HfMnPd6 in P4/mmm | DFT-HSE06 (remark: doubtful: it includes the strain energy of another functional's geometry) | energy of formation -0.8 eV per atom
Nb3Mn in P4/nmm | DFT-PBEsol (remark: not the ground state) | density of states within about 0.2 eV of the Fermi level 1.264 states/eV per atom | spin polarisation near the Fermi level 23.00 % | largest spin moment on one atom 0.920 μB
BaSrAl4Se4Te4 in C222 | DFT-PBEsol | hole mass (harmonic mean over directions) 0.625 m_e | median energy of the optical transitions 4.847 eV
Co2PtPd in P4/mmm, +1% strain along [001], no Poisson relaxation | DFT-HSE06 | density of states within about 0.2 eV of the Fermi level 0.457 states/eV per atom | spin polarisation near the Fermi level -53.58 % | largest spin moment on one atom 2.381 μB
MgCdHg2Te4 in P3m1 | DFT-HSE06 | volume 35 Å³ per atom
TaW5Mo in Fmm2, -1.5% biaxial strain in the (001) plane | MACE-MPA-0 (machine-learned potential) | volume 16 Å³ per atom
La2Cr2CSi2 in I4/mmm | PET-OMat-S (machine-learned potential) (remark: without LO-TO splitting) | top optical phonon 547 cm⁻¹
La2PdAuO6 in R-3 | SOGGA | density of states within about 0.2 eV of the Fermi level 0.414 states/eV per atom
In3GeBi in P2_1/m | DFT-PBEsol | energy of formation 0.1 eV per atom
Mg2SiGeO6 in C2/m | rigid-ion Morse (force field) | lowest optical phonon at the zone centre (negative if imaginary) 140.6 cm⁻¹
germanium carbide (GeC) in P-4m2 | GFN1-xTB (tight binding) | volume 13 Å³ per atom
Rb2ScSbTe4 in P2/m | SevenNet-0 (machine-learned potential) | energy of formation -0.9 eV per atom
NaLi2Ba3SbBi2 in Ima2 | r2SCANh (remark: doubtful: it includes the strain energy of another functional's geometry) | energy relative to the Amm2 order 3.004 meV/atom
Sr3VN3 in Cmcm, constrained to the Sr3NbN3 lattice | DD-PBE0 | calculated band gap 1.6 eV
C11H24Cl6Al2Te2 in P-1 | DD-RSH-CAM | calculated band gap 7.1 eV
CaIrGaSn in Cmc2_1, under 1.5 GPa | SevenNet-0 (machine-learned potential) | volume 21 Å³ per atom
CdZn4S2Se3 in Imm2, -1% biaxial strain parallel to (100) | DFT-HSE06 | calculated smallest direct gap 2.348 eV | hole mass (harmonic mean over directions) 0.354 m_e | energy relative to the unstrained cell 1.702 meV/atom | mean in-plane stress, positive in tension -1.197 GPa
diplatinum silicide (Pt2Si) in I4/mmm | vdW-DF-cx | bulk modulus 220 GPa
C18H12AgS12 in P-1 | DFT (LDA) | volume 12 Å³ per atom
Pd2AuTl in Fm-3m | DFT-PBEsol | density of states within about 0.4 eV of the Fermi level 0.408 states/eV per atom
PuAl3 in Pm-3m, +4.5% biaxial strain in the (001) plane, other dimensions held | DFT-PBEsol | mean distance to the nearest neighbour 3.043 Å | shortest distance from Al to its first shell of neighbours 3.043 Å | longest distance from Al to its first shell of neighbours 3.109 Å
BaBi2PdO5 in P4/mbm | AM05 (remark: doubtful) | mean electron mass 1.26 electron masses
MgGeIn2Sb2O8 in Cm | DFT-r2SCAN | volume 16 Å³ per atom
Mo4InAlC2 in P-6m2 | DFT-r2SCAN | energy of formation -0.1 eV per atom
Sn2Cd3SeTe4 in I4mm | DFT-HSE06 | calculated band gap 0.0 eV
C14Cl8S2 in P2_1/c | SevenNet-l3i5+D3(BJ) (machine-learned potential) | energy of formation -0.1 eV per atom
CsRbAu6Se4 in Cm | DFT-PBEsol | energy of formation -0.3 eV per atom
TiSi2O6 in C2 | AM05 | calculated smallest direct gap 4.395 eV
Mg2Sc2O5 in P6_3/mmc | r2SCANh | calculated band gap 4.3 eV
HgI in P63mc, at 0.5 GPa | M06-SX | calculated band gap 0.0 eV [experimental value: HgI (I4/mmm): band gap 2.37 eV (at 300 K, by optical absorption, on a single crystal)]
BaLa3Te4 in Cmmm | DFT-PBEsol | density of states within about 0.2 eV of the Fermi level 0.592 states/eV per atom
CaS2 in Pa-3 | OFR2 (remark: doubtful: it includes the strain energy of another functional's geometry) | energy relative to the Pna21 structure 2.44 meV/atom